MACE-MPA-0 (machine-learned potential) run on RhNiTa2 (space group P2/m, No. 10), superlattice with 4/4 periodicity finished: energy of formation = -0.30 eV/atom
PBEsol run on Cr4TaHf (space group F-43m, No. 216) finished: energy of formation = -0.12 eV/atom
PBEsol run on chromium monophosphide (space group P6_3/mmc, No. 194) finished: energy of formation = -0.60 eV/atom; vs observed: CrP (Pnma): formation enthalpy = -124 kJ/mol (give or take 0.044, at 298 K, by chemical transport)
PBEsol run on Bi2SnGaAl (space group P4/nmm, No. 129), superlattice with 1/1 periodicity finished: energy of formation = 0.13 eV/atom
PBEsol run on Ti2Pt2CuPdAu2 (space group P-4m2), 1 + 1 superlattice finished: energy of formation = -0.58 eV/atom
r²SCAN run on RhIrCr2Nb4 (space group P4/mmm, No. 123), superlattice with 1/1 periodicity finished: energy of formation = -0.18 eV/atom
SevenNet-0 (machine-learned potential) run on YGaSi2 (space group P4/mmm) (remark: doubtful: it relaxed to a cell whose proportions differ from the given one's by over 8%) finished: energy of formation = -0.36 eV/atom
PBEsol run on TaMoRhCu5 (space group Cm), 2 + 2 superlattice finished: energy of formation = 0.13 eV/atom
HSE06 run on ordered YZn0.5Mg0.5 (space group P4/mmm, No. 123) (remark: doubtful: it includes the strain energy of another functional's geometry) finished: energy of formation = -0.27 eV/atom
r²SCAN run on Cu5Pt5InPb (space group Pmm2), 2 + 2 superlattice finished: energy of formation = -0.10 eV/atom
r²SCAN run on AuCuRh2Ta2 (space group P4mm, No. 99), superlattice with 1/1 periodicity finished: energy of formation = -0.34 eV/atom
PBEsol run on FeMnW2V4 (space group Pmm2, No. 25) finished: energy of formation = -0.13 eV/atom
LDA run on Cu2MgCa (space group P4/mmm, No. 123) (remark: doubtful: it includes the strain energy of another functional's geometry) finished: energy of formation = 0.05 eV/atom
PBEsol run on GaRbAsH (space group P6_3mc, No. 186) finished: energy of formation = -0.36 eV/atom
PBEsol run on RbCsKCu3P2 (space group R-3m), 2 + 2 superlattice finished: energy of formation = -0.28 eV/atom
PET-OMAD-S (machine-learned potential) run on MgZnC2N4 (space group R-3m), 1 + 1 superlattice finished: energy of formation = -0.38 eV/atom